Simulation summary

| compound | symmetry | case | method | remark | result | experiment |
|---|---|---|---|---|---|---|
| tetragonal VGa2LiN4 | I-42m | - | PBEsol | - | maximum longitudinal piezoelectric stress coefficient e 0.21 C/m2; maximum d33 over all orientations 1.0 pC/N; maximum longitudinal piezoelectric voltage coefficient 8.2 mV m/N; maximum shear piezoelectric coefficient over all crystal orientations 2.6 pC/N; hydrostatic piezoelectric strain constant 0.0 pC/N; maximum thickness-extensional electromechanical coupling coefficient k_t² 0.1 % | - |
| Pd5InSe | P4/mmm | - | r²SCAN | - | resistivity ρ at 300 K 32 μΩ·cm | - |
| orthorhombic HfRbF5 | Pnma | - | r²SCAN | - | atomic volume 18 Å³/atom | HfRbF5 (P21/c): volume 14.90 Å³/atom (diffraction) |
| hexagonal In3Sc2Y3 | P6_3/mcm | - | r²SCAN | - | current spin polarization P (majority minus minority) -25 %; smallest principal value of the plasma frequency tensor 1.06 eV; largest principal plasma frequency 2.08 eV; ρλ product 45.5 10⁻¹⁶ Ω m²; ρ0λ along the optimal transport axis 24.8 10⁻¹⁶ Ω m²; resistivity × electron MFP, worst axis 78.0 10⁻¹⁶ Ω m² | - |
| yavapaiite-type BaZrP2O8 | - | - | r²SCAN | - | clamped-ion permittivity ε∞ computed with the r2SCAN functional 2.89 | - |
| orthorhombic Th2RbSe6 | Immm | - | r2SCAN+rVV10 | - | atomic volume 29 Å³/atom | - |
| trigonal Cd2AgLuSe4 | P3m1 | - | r2SCAN+rVV10 | - | atomic volume 27 Å³/atom | - |
| tetragonal thorium nitride fluoride (ThNF) | P4/nmm | - | HSE06 | - | calculated band gap 4.0 eV | ThNF (R-3m): band gap 3.0 eV (approximate experimental value) |
| tetragonal SnSc | I4_1/amd | - | r2SCAN, for the best-conducting or the mean polarisation | above a zero of ε1 at 0.57 eV that is too damped to count | lowest plasmon energy ħω_p (highest-conductivity or averaged polarization) 14.69 eV | - |
| zincblende copper(I) chloride | - | - | r2SCAN+rVV10 | - | conduction-band density of states effective mass 0.28 m0; electron effective mass in the lightest direction 0.29 m0; largest principal value of the conduction-band effective mass tensor 0.29 m0; valence-band DOS effective mass 4.41 m0; minimum eigenvalue of the hole effective-mass tensor 1.67 m0; maximum eigenvalue of the hole effective-mass tensor 1.67 m0 | electron mass 0.5 m_e (quoted handbook value), hole mass 2 m_e |
| PdZr2S4 | Pm | - | HSE06 | - | calculated smallest direct band-gap energy Eg,dir 1.41 eV | - |
| ZnH2C4O6 | C2 | element: C | r2SCAN, with a core hole | - | mean C 1s BE (with core hole) 286.16 eV; range of C 1s core-level binding energies across sites 5.31 eV | - |
| aluminum nitride (AlN) | - | - | r2SCANh | - | calculated band gap 5.7 eV | band gap 6.1 eV (wurtzite, 0 K) |
| monoclinic SnZnNa2O4 | P2/m | - | r²SCAN | - | calculated smallest direct band-gap energy Eg,dir 2.28 eV | - |
| tetragonal potassium tetrafluoroaluminate (KAlF4) | P4/mbm | - | r²SCAN | - | magnetic moment 0.0 μ_B/atom | - |
| rhombohedral Pb2TeI2 | R-3m | carriers: electrons | full matrix elements in PBEsol, on HSE06's bands | - | electron mobility μe (full matrix elements) 210 cm² V⁻¹ s⁻¹ | - |